Ti6CO2(11-21) slab [P-31m]
functional: GGA-PBEsol
γ_surf: 2.05 J/m^2

BeZn3Se4 [I-42m]
functional: HSE
computed Eg^dir: 2.98 eV
computed Eg (with SOC): 2.84 eV

Sn5AuSe4 [I4/mmm]
functional: r2SCAN+rVV10
computed bandgap: 0.00 eV

GaIrCa [Pnma]
functional: r²SCAN
crystal density: 8.72 g/cm3
ΔE vs. competing phases: -2 meV per atom
cohesive energy: 4.68 eV per atom
density of states at the Fermi level: 0.42 per eV per atom

CoTiLiSi [F-43m]
functional: r²SCAN
crystal density: 5.08 g/cm3
ΔE vs. competing phases: -16 meV per atom
cohesive energy: 4.50 eV per atom

MoCu2Br6 [C2/m]
functional: r2SCAN+rVV10
sliding energy barrier: 1.62 meV/Å^2

inverse trirutile Cr2TeO6
functional: r2SCAN+rVV10
volume: 10.3 Å3/atom
experiment: volume = 10.35 Å³/atom (diffraction)

AlIrTh [P-62m]
functional: r²SCAN
volume: 20.6 Å3/atom

PbPd4As3(1 0 1) slab [Imm2]
functional: the study of adsorption in HSE06+D4 (starting from r2SCAN's structures)
ΔE_ads(CO) at the HSE06-D4 level: -0.76 eV

Pt2Mo-type MoNi2 [Immm]
functional: GGA-PBEsol
formation enthalpy: -0.11 eV per atom

L12 Al3Sc [Pm-3m]
functional: the RPA on formation and cohesion (on r2SCAN's orbitals)
RPA formation energy: -0.47 eV per atom
E_coh (RPA): 3.87 eV per atom
experiment: formation enthalpy = -174 kJ/mol (L12 ordered cubic, 300 K)

SnGaCo2(3 3 1) slab [Fm-3m]
functional: r²SCAN
WF: 4.47 eV

OsV3Ta2 [P63/mmc]
functional: r²SCAN
formation enthalpy: -0.35 eV per atom

EuRuIn5 [P4/mmm]
functional: r²SCAN
formation energy of the most stable exchange antisite pair: 2.35 eV

IrZrLa [P4/nmm]
functional: r²SCAN
modulus of elasticity in shear: 19 GPa
elastic modulus: 55 GPa

Bi3LuO6 [R-3]
functional: r²SCAN
volume: 16.8 Å3/atom